Ca₅As₄ [Cmce] was studied in HSE06 hybrid DFT, where its calculated smallest valence-to-conduction band separation at the same k-point equals 1.26 eV and its calculated band gap in the presence of spin-orbit coupling equals 0.79 eV.
RbInCr2O8 [C2/m] was studied in HSE06 hybrid DFT, where its calculated smallest valence-to-conduction band separation at the same k-point equals 4.09 eV and its calculated band gap in the presence of spin-orbit coupling equals 3.93 eV.
wolframite nickel tungstate was studied in GW (G0W0 from r²SCAN), where its calculated smallest valence-to-conduction band separation at the same k-point equals 3.55 eV, its calculated band gap in the presence of spin-orbit coupling equals 3.44 eV, its spectral weight of the quasiparticle peak at the VBM equals 0.68 and its QP renormalization factor Z_CBM equals 0.72. Experiment gives it an optical gap of 3.0 eV (from a Tauc plot that assumes an indirect gap, at room temperature, by optical absorption, on a platelet of compacted powder). Experiment gives NiWO4 (P2/c) a smallest direct gap of 3.0 eV (nanostructure, UV-Vis-NIR absorbance).
Cs2Sb3O(PO4)3 [P-1] was studied in r2SCAN meta-GGA, where its calculated smallest valence-to-conduction band separation at the same k-point equals 4.37 eV and its calculated band gap in the presence of spin-orbit coupling equals 4.28 eV.
Within HSE06 hybrid DFT, Ba₂MgS₃ [Pnma] is found to have a calculated smallest valence-to-conduction band separation at the same k-point of 3.18 eV and a calculated band gap in the presence of spin-orbit coupling of 3.15 eV.
Within HSE06 hybrid DFT, CsPuCl₆ [C2/m] is found to have a calculated smallest valence-to-conduction band separation at the same k-point of 2.13 eV.
Zn₂PdCl₈ [C2/m] was studied in r²SCAN+rVV10, where its calculated smallest valence-to-conduction band separation at the same k-point equals 1.43 eV.
C₄H₆CoO₆ [P2₁/c] was studied in HSE06 hybrid DFT, where its calculated smallest valence-to-conduction band separation at the same k-point equals 4.79 eV.